First-principles data

According to PBE0@PBE, cubic Rb$_{2}$SnBr$_{6}$ (+3% biaxial strain in the (110) plane) has a theoretical min. direct gap of 3.014 eV.

According to PBEsol, monoclinic ordered Cd$_{0.5}$Zn$_{0.5}$WO$_{4}$ [#3] (+2.4% uniaxial strain along [100], other dimensions held) has a theoretical min. direct gap of 2.979 eV.

At the HSE06@PBE level, monoclinic GeSiN$_{2}$O [#9] (+1% biaxial strain in the (001) plane) shows a theoretical min. direct gap of 5.258 eV.

At the PBE level, hexagonal K3Bi [P63/mmc] (remark: doubtful: the gap is so narrow that the bands may be crossed or inverted) shows a theoretical min. direct gap of 0.079 eV.

According to PBE0@PBE, CaNb2O6 [Pbcn] has a theoretical min. direct gap of 6.459 eV.

According to PBE, monoclinic Mg$_{3}$CdZn$_{2}$O$_{6}$ [#6] has a theoretical min. direct gap of 1.208 eV.

At the PBE level, trigonal ordered CdS$_{0.5}$Se$_{0.5}$ [#156] (-1.5% biaxial strain in the (0001) plane) shows a theoretical min. direct gap of 0.614 eV.

At the revPBE+D3(BJ) level, orthorhombic BeZnSeTe [#25] (+1.2% biaxial strain in the (100) plane) shows a theoretical min. direct gap of 1.393 eV.

At the GLLB-SC level, tetragonal ordered CdSe$_{0.5}$Te$_{0.5}$ [#115] shows a theoretical min. direct gap of 1.219 eV.

According to r2SCAN, InGa4Al3Sb8 [R3m] has a theoretical min. direct gap of 0.429 eV.

At the r2SCAN level, tetragonal LaSbAl$_{2}$O$_{6}$ [#121] shows a theoretical min. direct gap of 2.227 eV.

At the optB86b-vdW level, TaSbO5 [I4mm] shows a theoretical min. direct gap of 1.847 eV.

At the GW (G0W0 from LDA) level, tetragonal HfGeO$_{4}$ [#115] shows a theoretical min. direct gap of 2.409 eV.

At the r2SCAN level, rocksalt MgS [#225] (-0.5% uniaxial strain along [001]) shows a theoretical min. direct gap of 4.678 eV.

According to PBE0@PBE, BaH2 [Fm-3m] has a theoretical min. direct gap of 3.802 eV.

At the PBEsol level, rhombohedral ordered ZnSn$_{0.5}$Ge$_{0.5}$O$_{3}$ [#146] (+1.6% biaxial strain in the (0001) plane) shows a theoretical min. direct gap of 1.267 eV.

According to HSE06, tetragonal ScSi$_{2}$TaO$_{8}$ [#119] (+2% uniaxial strain along [001]) has a theoretical min. direct gap of 5.442 eV.

According to PBEsol, tetragonal Ga$_{2}$AlN$_{3}$ [#119] has a theoretical min. direct gap of 2.409 eV. Experiment gives Ga2AlN3 (alloy, P63mc) a band gap of 4.09 eV (film, photoluminescence peak).

According to GW (G0W0 from PBE), InAlP2 [P-4m2] (-1% uniaxial strain along [110]) has a theoretical min. direct gap of 2.271 eV. Experimentally, Al0.5In0.5P (alloy, F-43m) has a smallest direct gap of 2.69 eV (film, 5 K).

According to LDA, monoclinic Mg$_{2}$CdCaS$_{4}$ [#8] has a theoretical min. direct gap of 2.658 eV.

At the r2SCAN level, orthorhombic ordered SrHf$_{0.5}$Zr$_{0.5}$O$_{3}$ [#25] shows a theoretical min. direct gap of 4.402 eV.

According to HSE06@PBE, monoclinic GeCO$_{4}$ [#9] (on the lattice of SnCO4) has a theoretical min. direct gap of 4.868 eV.

According to GW (G0W0 from PBE), zincblende AlAs (-2.4% uniaxial strain along [001]) has a theoretical min. direct gap of 2.678 eV. As measured, unstrained AlAs (zincblende, F-43m) has a smallest direct gap of 3.0 eV.

At the r²SCANh level, Si5Ge3 [P-43m] (-2.25% uniaxial strain along [110]) shows a theoretical min. direct gap of 0.886 eV.